Formula	Space group	Case	Functional	Remark	Result	experiment
CdMnS₂	Cm	-	AM05	doubtful	hole mass (harmonic mean over directions) 1.155 m_e	-
C₂GeO₆	C222	-	GGA-PBEsol	-	formation energy -1.02 eV per atom	-
Ba₂MnSb₄Ti	I4̄m2	+0.75% shear, axes [110] and [001]	GGA-PBE	doubtful	mean distance to the nearest neighbour 3.052 Å; shortest distance from Sb to its first shell of neighbours 2.757 Å; longest distance from Sb to its first shell of neighbours 3.149 Å	-
Al₂NiRu	P4/mmm	-1.5% equibiaxial strain in (001)	GGA-PBEsol	-	calculated band gap 0.00 eV	-
Ge₂InSbTe₅	P3m1	+1.5% [11̄00] uniaxial strain	rVV10	-	volume 31.7 Å³ per atom	-
FeNiPt₂	P4/mmm	+3% equibiaxial strain in (110)	GGA-PBEsol	-	net magnetic moment 1.20 μB per atom	-
Sc₂SeTe₂	-	ultrathin sheet, uniaxial strain ε_yy = +1%, y in-plane and ⊥ shortest lattice vector	r²SCAN	-	electron affinity 4.66 eV	-
NbY	R3̄m	-	GGA-PBE	-	density 6.457 g/cm³; mean distance to the nearest neighbour 3.206 Å; lattice constant a 3.206 Å; lattice constant c 15.76 Å; shortest distance from Nb to another atom 3.206 Å	-
K5Cl4I	R-3m	-	GGA-PBEsol	-	bulk modulus 17 GPa	-
CoO₆ScSr₃	R3̄c	-	PBE+U	-	net magnetic moment 0.00 μB per atom	-
K2SrH2Br2	P4/mmm	at 8 GPa	PBE+D3	-	calculated band gap 2.56 eV	-
galena (PbS)	Fm-3m	-	LDA	-	volume 24.5 Å³ per atom	volume 25.98 Å³/atom (200 K, diffraction)
selenium	P3₁21	-	r²SCAN	doubtful: it relaxed to a cell whose proportions differ from the given one's by over 8%; without LO-TO splitting	highest zone-center phonon frequency 245 cm⁻¹	highest zone-centre phonon 237 cm⁻¹ (trigonal selenium, single crystal, A1, Raman)
C₇GeSi₈	Pm	+0.75% [001] uniaxial strain	PET-OMat-S (machine-learned potential)	-	volume 11.6 Å³ per atom	-
Mo₃ReS₈	P6̄m2	P = 2 GPa	PBE+D3(BJ)	-	lattice constant a 3.124 Å; lattice constant c 23.49 Å; density 6.110 g/cm³; mean distance to the nearest neighbour 2.392 Å; shortest distance from Re to its first shell of neighbours 2.392 Å; longest distance from Re to its first shell of neighbours 2.392 Å	-
Mn₂O₅Sr₂	P4/mmm	in the ferromagnetic phase	LDA	-	net magnetic moment 0.75 μB per atom	-
Bi4Te3Se3	-	sheet, +0.75% biaxial strain in its plane	RPBE	-	electron affinity 4.62 eV	-
magnesium zirconate	P4mm	-	r²SCAN	-	calculated smallest direct gap 3.308 eV	-
AsBiF₁₂Li₂	P1̄	uniaxial strain ∥ [001]: +1%, transverse dimensions constant	GGA-PBE	-	mean distance to the nearest neighbour 1.915 Å; shortest distance from Li to its first shell of neighbours 2.007 Å; longest distance from Li to its first shell of neighbours 2.153 Å	-
face-centered cubic cadmium	-	P = 8 GPa	rSCAN	-	density of states within about 0.2 eV of the Fermi level 0.345 states/eV per atom	-
barium ditelluride	I4/mcm	+1% equibiaxial strain in (001)	PET-OMAD-S (machine-learned potential)	-	volume 37.7 Å³ per atom	-
cubic NbO₃Sr	-	-0.5% [110] uniaxial strain	GGA-PBE	without LO-TO splitting	highest zone-center phonon frequency 587 cm⁻¹	-
Co2RhNiP2	P-62m	at 10 GPa	r²SCAN	-	net magnetic moment 0.20 μB per atom	-
tungsten dioxide	-	ultrathin sheet	GGA-PBE	-	electron affinity 5.02 eV	-
Li₂MgPb	Fm3̄m	-	r²SCAN	without LO-TO splitting	highest zone-center phonon frequency 322 cm⁻¹	-
body-centered cubic tungsten	-	-	LDA	-	density of states within about 0.2 eV of the Fermi level 0.469 states/eV per atom; mean Fermi velocity 8.260 10⁵ m/s	-
AgZr₃	Pm3̄m	-	GGA-PBEsol	-	lattice constant a 4.343 Å; density 7.733 g/cm³; mean distance to the nearest neighbour 3.071 Å	-
AuMn	Pm3̄m	in the MnPd lattice	PW91	-	net magnetic moment 0.00 μB per atom	-
AlNbO4	P-4m2	-	GGA-PBEsol	doubtful	hole mass (harmonic mean over directions) 1.061 m_e	-
SnSi5C6	P3m1	-2.4% biaxial strain in the (0001) plane, other dimensions held	TPSS	-	hole mass (harmonic mean over directions) 0.590 m_e	-
InGe2SbS5	-	sheet, +3.6% biaxial strain in its plane	HSE06@PBE	doubtful	electron affinity 4.97 eV	-
AlN₂Sc	Cm	-	SevenNet-0 (machine-learned potential)	doubtful: it relaxed to a cell whose proportions differ from the given one's by over 8%	formation energy -1.52 eV per atom	-